Simulation summary

MACE-MPA-0 (machine-learned potential) gives cubic KAgO [F-43m] a volume of 19.4 Å³ per atom. Measurements on KAgO (I-4m2) find a volume of 22.20 Å³/atom (diffraction).
GGA-PBEsol predicts that LaMn2Ag3 [P6/mmm] has a volume of 19.2 Å³ per atom.